{"compound": "Si2CGe", "space_group": "R3m", "method": "DFT-PBEsol", "a [Å]": 3.356, "lattice parameter c [Å]": 18.08, "calculated density [g/cc]": 3.976, "mean NN distance [Å]": 2.026, "smallest interatomic separation [Å]": 1.904}
{"compound": "A15 triniobium aluminide", "space_group": "Pm-3n, No. 223", "system": "Zr substituting for Nb (Zr_Nb), 8.33% Zr-doped", "method": "DFT-r2SCAN", "a [Å]": 5.210, "doped-site bond distance d_avg, averaged over the 14 nearest neighbours [Å]": 3.055, "lattice volume change on a per-atom basis [%]": 1.762}
{"compound": "copper dialuminide", "space_group": "I4/mmm, No. 139", "system": "Ni substituting for Cu (Ni_Cu), 1 out of 9", "method": "PBE+D3(BJ)", "a [Å]": 2.734, "lattice parameter c [Å]": 11.20, "doped-site bond distance d_avg, averaged over the 12 nearest neighbours [Å]": 2.626, "lattice volume change on a per-atom basis [%]": -0.481}
{"compound": "TiNbSi4", "space_group": "F222", "system": "Zr substituting for Nb, 1 in 6", "method": "DFT-PBEsol", "a [Å]": 4.814, "b lattice parameter [Å]": 8.278, "lattice parameter c [Å]": 8.600, "doped-site bond distance d_avg, averaged over the 10 nearest neighbours [Å]": 2.723, "lattice volume change on a per-atom basis [%]": 1.057}
{"compound": "trigonal selenium", "space_group": "P3_221, No. 154", "system": "substitutional As dopant (As_Se), 1 out of 27", "method": "r2SCAN+D3(BJ)", "a [Å]": 4.268, "lattice parameter c [Å]": 5.051, "doped-site bond distance d_avg, averaged over the 2 nearest neighbours [Å]": 2.464, "lattice volume change on a per-atom basis [%]": -1.974}
{"compound": "LiGeTaO5", "space_group": "C2/c, No. 15", "system": "Co substituting for Li (Co_Li), 1 out of 4", "method": "DFT-PBEsol", "a [Å]": 7.629, "b lattice parameter [Å]": 8.069, "lattice parameter c [Å]": 7.555, "doped-site bond distance d_avg, averaged over the 3 nearest neighbours [Å]": 2.021, "lattice volume change on a per-atom basis [%]": -0.192}
{"compound": "CdZnTiSe4", "space_group": "I-4, No. 82", "system": "Hg substituting for Cd (Hg_Cd), biaxial ε∥ = -3% on (001), doping level 1/5", "method": "DFT-PBEsol", "a [Å]": 5.401, "lattice parameter c [Å]": 11.80, "doped-site bond distance d_avg, averaged over the 4 nearest neighbours [Å]": 2.641, "lattice volume change on a per-atom basis [%]": -0.069}
{"compound": "GaAlAs2", "space_group": "P3m1, No. 156", "method": "DFT-PBEsol", "a [Å]": 4.011, "lattice parameter c [Å]": 6.601, "calculated density [g/cc]": 4.452, "mean NN distance [Å]": 2.460, "smallest interatomic separation [Å]": 2.455}
{"compound": "LiMnAs", "space_group": "P4/nmm, No. 129", "experimental value": "a = 4.263, c = 6.179 Å (neutron powder diffraction)", "method": "DFT-PBEsol", "a [Å]": 4.063, "lattice parameter c [Å]": 6.035}
{"compound": "GaBSb2", "space_group": "R3m", "system": "Ge substituting for Ga, 25% Ge", "method": "DFT-PBE", "a [Å]": 4.037, "lattice parameter c [Å]": 20.48, "doped-site bond distance d_avg, averaged over the 4 nearest neighbours [Å]": 2.663, "lattice volume change on a per-atom basis [%]": 0.662}
{"compound": "Ti2VS4Se2", "space_group": "P3m1, No. 156", "system": "Sb substituting for Se (Sb_Se) (site 2 of 2), 1 out of 8", "method": "PBE+D3(BJ)", "a [Å]": 3.344, "lattice parameter c [Å]": 17.01, "doped-site bond distance d_avg, averaged over the 3 nearest neighbours [Å]": 2.869, "lattice volume change on a per-atom basis [%]": 0.157}
{"compound": "LiPdGa2", "space_group": "Fm-3m, No. 225", "system": "Ge substituting for Ga (Ge_Ga), 1 out of 16", "method": "DFT-PBE", "a [Å]": 6.195, "doped-site bond distance d_avg, averaged over the 8 nearest neighbours [Å]": 2.685, "lattice volume change on a per-atom basis [%]": 0.285}
{"compound": "CaHfTe3", "space_group": "Pnma, No. 62", "method": "DFT-PBEsol", "a [Å]": 7.792, "b lattice parameter [Å]": 10.63, "lattice parameter c [Å]": 7.162, "calculated density [g/cc]": 6.735, "mean NN distance [Å]": 2.903, "mean separation ⟨d⟩ between hafnium and its 6 closest neighbors [Å]": 2.857}
{"compound": "TiFe6Ge6", "space_group": "P6/mmm, No. 191", "system": "Si substituting for Ge (Si_Ge) (site 1 of 3), 16.7% Si-doped", "method": "DFT-PBE", "remark": "doubtful", "a [Å]": 4.966, "lattice volume change on a per-atom basis [%]": -2.730}
{"compound": "ScGaO3", "space_group": "C2/m", "system": "N substituting for O (next to 1 Ga and 2 Sc), 8.33% N", "method": "DFT-PBEsol", "a [Å]": 12.76, "b lattice parameter [Å]": 3.175, "lattice parameter c [Å]": 5.987, "doped-site bond distance d_avg, averaged over the 3 nearest neighbours [Å]": 2.030, "lattice volume change on a per-atom basis [%]": 1.011}
{"compound": "MgZn3Te4", "space_group": "I-42m", "method": "DFT-PBEsol", "a [Å]": 6.166, "lattice parameter c [Å]": 12.31}
{"compound": "potassium bismuth sulfide", "space_group": "P4/mmm, No. 123", "method": "DFT-PBEsol", "a [Å]": 4.186, "lattice parameter c [Å]": 5.693, "calculated density [g/cc]": 5.196, "mean NN distance [Å]": 2.847, "smallest interatomic separation [Å]": 2.847}
{"compound": "EuAgAs", "space_group": "P6_3/mmc, No. 194", "experimental value": "a = 4.516, c = 8.107 Å", "method": "DFT-PBE", "a [Å]": 4.545, "lattice parameter c [Å]": 7.981}
{"compound": "zinc-blende SnGe", "system": "In substituting for Sn (In_Sn), 12.5% In-doped", "method": "DFT-r2SCAN", "a [Å]": 6.125, "doped-site bond distance d_avg, averaged over the 4 nearest neighbours [Å]": 2.623, "lattice volume change on a per-atom basis [%]": -0.091}
{"compound": "Zr", "system": "(0001) film, about 13 Å thick", "method": "DFT-PBEsol", "a [Å]": 3.181, "mean NN distance [Å]": 3.050, "distance between the outermost atomic planes [Å]": 10.01}
{"compound": "α′-gallium(III) sulfide", "space_group": "Cc, No. 9", "experimental value": "a = 11.127, b = 6.412, c = 7.038 Å (monoclinic alpha'-Ga2S3, 300 K, powder XRD, on the paper's own axes)", "method": "DFT-PBE", "a [Å]": 11.44, "b lattice parameter [Å]": 6.550, "lattice parameter c [Å]": 7.126}
{"compound": "gallium bismuthide", "space_group": "P4/nmm, No. 129", "system": "Cd substituting for Ga (Cd_Ga), 6.25% Cd-doped", "method": "DFT-PBE", "a [Å]": 4.683, "lattice parameter c [Å]": 5.056, "doped-site bond distance d_avg, averaged over the 8 nearest neighbours [Å]": 3.172, "lattice volume change on a per-atom basis [%]": 0.516}
{"compound": "Li4RhH4", "space_group": "I4/m, No. 87", "experimental value": "a = 6.36 Å (single crystal, single-crystal X-ray precession photographs)", "method": "DFT-PBEsol", "a [Å]": 6.224, "lattice parameter c [Å]": 4.020}
{"compound": "PbBi2SnO6", "space_group": "R3, No. 146", "system": "La substituting for Bi (La_Bi) (site 2 of 2), 1 out of 8", "method": "DFT (LDA)", "a [Å]": 5.990}